DFT results

Pb3Se3SnTe [P4mm, #99] was studied in rev-vdW-DF2, where its ΔE_f equals -0.5 eV/atom.
GeSi4Sn [Imm2, #44] was studied in PBE (remark: doubtful: it includes the strain energy of another functional's geometry), where its ΔE_f equals 0.1 eV/atom.
Within PBE, ordered Hf0.25Ti0.75 [Imm2, #44] (-1.2% [100] uniaxial strain) is found to have a density of states within about 0.2 eV of the Fermi energy of 1.043 states/eV per atom and a mean magnitude of the group velocity on the Fermi surface of 2.651 10⁵ m/s.
ordered Hf0.5Zr0.5TiNbN3 [P3m1, #156] ((0001) biaxial strain, ε_∥ = +2.4%, ε_⊥ = 0) was studied in PBEsol, where its density of states within about 0.4 eV of the Fermi energy equals 0.417 states/eV per atom and its half-trace of the in-plane stress tensor (compression negative) equals 14.23 GPa.
Within LDA, ordered AlP0.5As0.5 [R3m, #160] (at p = 8 GPa) is found to have an average electron effective mass of 0.30 m₀.
MnSe [I-4m2, #119] was studied in PBE+U, where its G_H equals 13.59 GPa, its E_Hill equals 37.11 GPa, its maximum local spin moment equals 4.585 μB, its ν_VRH equals 0.365, its longitudinal sound speed in the polycrystalline material equals 3.945 km s⁻¹ and its polycrystalline transverse sound velocity equals 1.818 km s⁻¹.
Within PET-OMat-S (machine-learned potential), Ba2O6TaTi [P4/mmm, #123] (remark: without LO-TO splitting) is found to have an ω_max(Γ) of 557 cm^-1.
A 2D form of NbSe2 (uniaxial strain of +2% parallel to the shortest primitive vector) was studied in GFN1-xTB (tight binding), where its density of states within about 0.2 eV of the Fermi energy equals 1.231 states/eV per atom, its strain-induced change in total energy equals 0.736 meV atom⁻¹ and its σ_2D (uniaxial, tensile positive) equals 0.489 N/m.
Within rev-vdW-DF2, ordered Ge0.75Si0.25 [P3m1, #156] is found to have a lowest ω_opt(Γ) (< 0 if imaginary) of 47.23 cm^-1.
h-NSc [P63/mmc, #194] (-3% [0001] uniaxial strain) was studied in r2SCAN (remark: doubtful: it includes the strain energy of another functional's geometry), where its strain-induced change in total energy equals 22.41 meV atom⁻¹.
Within LDA, Al3Sb2Bi [I-4m2] is found to have a m_h* (harmonic average over directions) of 0.129 m₀.
Within HSE06@PBE, HfS3SeSn [P3m1, #156] is found to have a calculated band-gap energy of 1.2 eV.
ordered SnHf0.5Ti0.5O3 [Amm2, #38] (-1.2% [001] uniaxial strain) was studied in PBEsol, where its maximum distance from O to its first-shell neighbors equals 2.193 angstrom and its strain averaged over the two transverse directions equals 0.262 %.
HfPtS4 [P2/m, #10] (-0.75% isotropic strain within the (100) plane) was studied in PBE+D3(BJ), where its average electron effective mass equals 0.42 m₀.
Within HSE06@PBE, monoclinic O2Zr [P21/c, #14] (-1.5% isotropic strain within the (001) plane) is found to have a calculated band-gap energy of 5.7 eV. Measurements on unstrained O2Zr (P21/c) find a band gap of 5.5 eV.
Within SCAN, HfMoSe8V2 [Cmmm, #65] (remark: doubtful: it includes the strain energy of another functional's geometry) is found to have a ΔE_f of -0.7 eV/atom.
Within GFN1-xTB (tight binding), zinc-blende GaN (-1.2% isotropic strain within the (110) plane) is found to have an average volume per atom of 13 Å^3/atom. In experiments on unstrained GaN (P63mc), the volume is 11.52 Å³/atom (diffraction).
Within rSCAN, Bi [P63/mmc] is found to have an average volume per atom of 31 Å^3/atom. Experimentally, Bi (R-3m) has a volume of 35.38 Å³/atom (diffraction).
ordered MnPS1.5Se1.5 [R3, #146] was studied in HSE06, where its calculated E_g (direct) equals 2.591 eV and its maximum local spin moment equals 4.475 μB. When MnPS1.5Se1.5 (alloy, layered rhombohedral, MnPSe3 type, R-3) is measured, the ordered moment is 4.37 μB (for Mn, 15 K, neutron magnetic PDF).
HgSb4 [P21/c] was studied in PBE (remark: doubtful: the gap is so narrow that the bands may be inverted), where its m_h* (harmonic average over directions) equals 0.291 m₀.
Within LDA, In2PN [P-4m2] is found to have a lowest ω_opt(Γ) (< 0 if imaginary) of 86.24 cm^-1.
Within PBE, ordered Sc0.5Al0.5N [R-3m, #166] ((10-10) biaxial strain, ε_∥ = +3.6%, ε_⊥ = 0) is found to have an average nearest-neighbor distance ⟨d_NN⟩ of 2.159 angstrom, a min. Al–1NN distance of 2.104 angstrom and a maximum distance from Al to its first-shell neighbors of 2.187 angstrom.
ordered Ga1.5Al0.5O3 [R3, #146] (-3% isotropic strain within the (0001) plane) was studied in GFN1-xTB (tight binding), where its strain-induced change in total energy equals 18.60 meV atom⁻¹ and its half-trace of the in-plane stress tensor (compression negative) equals -10.02 GPa.
Within PBEsol, trigonal LiNbO3 (Cc input geometry) is found to have an average volume per atom of 11 Å^3/atom. When LiNbO3 (R3c) is measured, the volume is 10.55 Å³/atom (diffraction).
ordered Cd0.2Zn0.8S [R3m, #160] was studied in LDA (remark: doubtful: it includes the strain energy of another functional's geometry), where its ΔE_f equals -0.9 eV/atom.
ordered InGa0.5Al0.5O3 [R3, #146] ((11-20) biaxial strain, ε_∥ = +1.5%, ε_⊥ = 0) was studied in PBEsol, where its average electron effective mass equals 0.21 m₀.
Within PBE, RuPtS4 [Cmmm] (at 3 GPa) is found to have an average volume per atom of 18 Å^3/atom.
Within rSCAN, rock-salt NW is found to have a density of states within about 0.2 eV of the Fermi energy of 0.634 states/eV per atom, a mean magnitude of the group velocity on the Fermi surface of 8.326 10⁵ m/s and an E − E_WZ of 414.8 meV atom⁻¹.
Within PBEsol, GaLa2O6Sc [Fm-3m, #225] (at p = 5 GPa) is found to have an average volume per atom of 12 Å^3/atom.
Within GFN1-xTB (tight binding), ordered MoS0.5Se1.5 [P3m1, #156] (+3.6% [0001] uniaxial strain) (remark: doubtful: it relaxed to a cell whose proportions differ from the given one's by over 8%) is found to have an average electron effective mass of 0.88 m₀.
PdNi [R-3m] was studied in PBEsol (remark: doubtful: it includes the strain energy of another functional's geometry), where its total energy with respect to the C2/m structure equals 33.72 meV atom⁻¹.
Within PBE, CuNaO [P4/mmm, #123] (remark: doubtful) is found to have a m_h* (harmonic average over directions) of 1.831 m₀.